First-principles data

Formula; Symmetry; System; Functional; Remark; Result; experimental value
SrAu2GeS2Se2; P1, no. 1; -; DFT-PBEsol; doubtful: it relaxed to a cell whose proportions differ from the given one's by over 8%; electron band mass 0.56 m_e; -
indium gallium aluminum antimonide InGaAlSb3; Cm, no. 8; -; SevenNet-0 (machine-learned potential); -; lowest q = 0 optical phonon frequency ν_opt (minus sign if imaginary) 48.81 cm^-1; -
BeCuGaSe3; Cc; -; DFT-r2SCAN; -; electron band mass 0.16 m_e; -
intermetallic TiRh7; Fm-3m, no. 225; under biaxial strain of +2% in the (110) plane; DFT-HSE06; -; volume 14 A^3/atom; -
LaAlAs2O6; R-3, no. 148; -; DFT-HSE06; doubtful: it includes the strain energy of another functional's geometry; E_f -2.2 eV per atom; -
francium palladium fluoride Fr2PdF6; Fm-3m, no. 225; -; DFT-HSE06; -; volume 22 A^3/atom; -
NaVCoP2; I-4m2; -; MACE-MPA-0 (machine-learned potential); -; bulk modulus K 58 GPa; -
strontium palladium manganese germanide SrPdMnGe2; I-4m2, no. 119; -; SCAN; -; magnetic moment 0.7 μB per atom; -
HfZr4C4N; I4/mmm, no. 139; -; DFT-r2SCAN; -; volume 13 A^3/atom; -
Cd3STe2; P3m1, no. 156; -; GAM; -; "G_VRH 13.18 GPa; Young's modulus E in the Hill approximation 34.96 GPa; stiffness matrix element C11 51.16 GPa; stiffness matrix element C12 26.37 GPa; stiffness matrix element C13 21.12 GPa"; -
TiAlCr2N4; Pmm2; at 4.5 GPa; DFT-HSE06; -; maximum site-projected spin moment 2.712 Bohr magnetons; -
USi3; Pm-3m; +1.5% biaxial strain in the (001) plane; DFT-r2SCAN; -; volume 16 A^3/atom; unstrained USi3 (Pm-3m): volume = 16.44 Å³/atom (diffraction)
indium tin sulfide In2SnS; I-42d, no. 122; -; WC; -; E_f -0.2 eV per atom; -
GeTe2; I-42d, no. 122; -; WC; -; "stiffness matrix element C44 24.72 GPa; Poisson's ratio νH in the Hill approximation 0.217; longitudinal sound speed in the polycrystalline material 2.833 km s⁻¹; transverse sound velocity vt of the polycrystalline aggregate 1.703 km s⁻¹; Debye characteristic temperature from elastic data 177.4 K"; -
UGeSe; I4/mmm; +1.5% uniaxial strain along [001], other dimensions held; mBEEF; -; magnetic moment 0.7 μB per atom; -
intermetallic La2Zn5Al3; P-4m2, no. 115; under 4.5 GPa; DFT-r2SCAN; doubtful; electronic DOS in a window of about ±0.2 eV centered on the Fermi energy 0.360 states/eV per atom; -
cesium tin antimonide CsSnSb; P6_3mc, no. 186; -; DFT-r2SCAN; -; "cell parameter a 4.507 angstrom; cell parameter along the c axis 14.30 angstrom; density 4.928 g/cc; mean nearest-neighbour distance 3.236 angstrom"; -
CSe2; Pnma, no. 62; -; r2SCAN0; -; calculated energy gap 4.1 eV; -
MgMnTeO6; P312, no. 149; -; mTASK; not the ground state; maximum site-projected spin moment 3.118 Bohr magnetons; -
ordered Hf2In0.5Ga0.5; Cmmm, no. 65; +1.2% strain applied along the [010] axis; DFT (LDA); -; electronic DOS in a window of about ±0.2 eV centered on the Fermi energy 0.439 states/eV per atom; -
barium bismuth tantalum oxide Ba2BiTaO6; R-3, no. 148; under +3.6% shear between [1-100] and [0001]; DFT-PBEsol; -; "ΔE vs. the undeformed cell 1.857 meV atom⁻¹; shearing stress 1.528 GPa"; -
SnHg2Be3Se6; C2; -; DFT-PBEsol; -; E_f -0.3 eV per atom; -
ordered Sn1.25Si0.75Pb; P3m1, no. 156; under 0.5 GPa; LAK; -; calculated energy gap 0.0 eV; -
K2Sb2SSe3; P1; at 8 GPa; DFT-r2SCAN; -; calculated minimum vertical band gap 0.974 eV; -
Bi2Si2O7; C2/m; -0.5% biaxial strain in the (001) plane; MACE-MPA-0 (machine-learned potential); -; "ΔE vs. the undeformed cell 0.353 meV atom⁻¹; direction-averaged in-plane stress σip (positive for tension) -0.784 GPa"; -
Sc3Se2S; Immm, no. 71; -; DFT-r2SCAN; -; E_f -1.9 eV per atom; -
Pu4SeS3; Pm-3m; +0.8% biaxial strain in the (001) plane; DFT-PBEsol; -; "density 10.84 g/cc; mean nearest-neighbour distance 2.788 angstrom; distance from plutonium to the closest atom in its first coordination shell 2.788 angstrom; longest center-to-vertex distance in the Pu coordination polyhedron 2.812 angstrom; out-of-plane strain ε⊥ for the (001) orientation -0.037 %"; -
PbCuPt2O6; Cmmm; -; PBEsol+SOC; -; magnetic moment 0.0 μB per atom; -
manganese copper telluride Mn4CuTe8; F-43m, no. 216; -; DFT-r2SCAN; -; "electronic DOS in a window of about ±0.4 eV centered on the Fermi energy 0.413 states/eV per atom; spin polarization near the Fermi level 68.82 %; G_VRH 17.29 GPa; Young's modulus E in the Hill approximation 45.23 GPa; stiffness matrix element C11 60.20 GPa; stiffness matrix element C12 28.70 GPa"; -
V6Cr5In; Immm; -; DFT-r2SCAN; doubtful: the average over energy may be far from the value at the Fermi level itself, and can even change the other way; electronic DOS in a window of about ±0.4 eV centered on the Fermi energy 0.859 states/eV per atom; -
ordered Cd0.125Hg0.375Mg0.5S0.25Se0.75; Cm, no. 8; +2% strain applied along the [010] axis; PET-MAD-S 1.6 (machine-learned potential); -; volume 27 A^3/atom; -
high quartz (SiO2); -; -1.2% strain applied along the [0001] axis; DFT-r2SCAN; -; volume 14 A^3/atom; unstrained SiO2 (P6222): volume = 13.23 Å³/atom (diffraction)